[DFT-HSE06] CsBiTa2O7 (Pmc2_1): atomic volume = 16 Å^3/atom
[DFT-r2SCAN] NaAlSiO4 (Cc): atomic volume = 13 Å^3/atom [experimental value: NaAlSiO4 (P32): volume = 13.44 Å³/atom (300 K, diffraction)]
[r2SCAN+rVV10] Li5Sn6 (Immm): atomic volume = 21 Å^3/atom
[r2SCAN+rVV10] LiBaSb (Pnma): atomic volume = 30 Å^3/atom [experimental value: LiBaSb (P63/mmc): volume = 31.22 Å³/atom (293 K, diffraction)]
[DFT-r2SCAN] Zn3BeS4 (Pmm2): atomic volume = 18 Å^3/atom
[HSE06+D3] bismuth thioiodide (BiSI) (Pmmn): atomic volume = 33 Å^3/atom [experimental value: BiSI (Pnma): volume = 29.62 Å³/atom (diffraction)]
[r2SCAN+rVV10] LiAs3O4Br2 (Pc): atomic volume = 17 Å^3/atom
[DFT-r2SCAN] LaNi5P3 (Cmcm): atomic volume = 13 Å^3/atom [experimental value: volume = 13.62 Å³/atom (diffraction)]
[DFT-r2SCAN] LaPdAs2 (P4/nmm): atomic volume = 22 Å^3/atom
[r2SCAN+D4] MoO3 (P4/nmm): atomic volume = 14 Å^3/atom [experimental value: MoO3 (Pnma): volume = 12.68 Å³/atom (293 K, diffraction)]
[r2SCAN+rVV10] LiSi2P3 (Cc): atomic volume = 19 Å^3/atom
[r2SCAN+rVV10] AlSeF (P-6m2): atomic volume = 19 Å^3/atom
[DFT-PBEsol] Li3SrPb2 (P6/mmm): atomic volume = 25 Å^3/atom
[DFT-r2SCAN] CaMg2Ag4 (I4/mmm): atomic volume = 20 Å^3/atom
[DFT-HSE06] YZnAsO (P4/nmm): atomic volume = 17 Å^3/atom
[r2SCAN+rVV10] Rb2SnTe5 (I4/mcm): atomic volume = 36 Å^3/atom